Computed values

AgHg2AlTe4 [I-42m], at 6 GPa by evGW0@r2SCAN => calculated band gap 1.3 eV
CsInSe [C2/m, no. 12] by AM05 => average volume per atom 41 Å^3/atom
Zn2ScNO2 [Cmc21] by r2SCAN+rVV10 => calculated band gap 2.5 eV
CdCu2S2SiTe2 [C2, no. 5] by rev-vdW-DF2 (remark: doubtful: it includes the strain energy of another functional's geometry) => formation energy -0.3 eV per atom
CaO2Ru2S4 [C2, no. 5] by HSE06 hybrid DFT => calculated band gap 0.0 eV
beryllium monoxide (BeO) [P42/mnm, no. 136], biaxially strained by +2.4% in the (001) plane by r2SCAN meta-GGA => calculated band gap 7.7 eV [expt.: unstrained BeO (wurtzite, P63mc): band gap = 10.6 eV]
Cd3Cl3Sb [Pm, no. 6] by MACE-MPA-0 (machine-learned potential) => average volume per atom 38 Å^3/atom
Nb3In [Pm-3n], at 12 GPa by r2SCAN+SOC => average volume per atom 18 Å^3/atom [expt.: Nb3In (Pm-3n) at ambient pressure: volume = 18.64 Å³/atom (diffraction)]
BrIPb [R-3m, no. 166] by rVV10 => average volume per atom 39 Å^3/atom
AsYZr [P4/nmm, no. 129] by SCAN => calculated band gap 0.0 eV
BaGeIr [P4/nmm, no. 129] by HSE06 hybrid DFT => calculated band gap 0.0 eV
Au4InLa [F-43m, no. 216] by r2SCAN meta-GGA => maximum phonon frequency at Γ (simulation cell) 186.3 cm^-1
AgMnPt [I4mm, no. 107] by PBEsol+SOC => magnetic moment 1.3 μB/atom
AlInSb2 [R3m, no. 160], +1.6% uniaxial strain parallel to [11-20] by HSE06 hybrid DFT => average volume per atom 32 Å^3/atom
Pd9Al2In [Immm] by PET-MAD-S 1.6 (machine-learned potential) (remark: doubtful: the cell and its end members may not have kept one structure) => ΔE_mix vs. I4/mmm Pd3In and I4/mmm Pd3Al 3.873 meV atom⁻¹
AsIn2N [P3m1, no. 156], +3% (10-10) biaxial strain, out-of-plane dimension fixed by TM => electronic DOS in a window of about ±0.2 eV centered on the Fermi energy 0.201 states/eV per atom, mean Fermi velocity ⟨v_F⟩ 3.493 10⁵ m/s
BrHIY [P63mc, no. 186], +1% uniaxial strain parallel to [0001] by rVV10 (remark: without LO-TO splitting) => highest optical phonon frequency at Γ 983 cm^-1
ZrTiBSe [R3m] by r2SCAN meta-GGA => formation energy -1.1 eV per atom
BePd2 [I4/mmm, no. 139] by PET-OMat-S (machine-learned potential) => formation energy -0.5 eV per atom
MgPbSn2Te4 [P2/m, no. 10] by r2SCAN meta-GGA (remark: without LO-TO splitting) => highest optical phonon frequency at Γ 162 cm^-1
Ba3Cu2O4Se2Sr [I4mm, no. 107] by r2SCAN+rVV10 => average volume per atom 19 Å^3/atom
Zn6ZrO8 [Fm-3m] by rigid-ion Morse (force field) => average volume per atom 10 Å^3/atom
C2HfSn3Zr4 [Fmmm, no. 69] by DFT (PBEsol) => calculated band gap 0.0 eV
Cl2Cs2I2Sn [I4/mmm, no. 139], +1.6% (100) biaxial strain, out-of-plane dimension fixed by HSE06 hybrid DFT (remark: without LO-TO splitting) => highest optical phonon frequency at Γ 112 cm^-1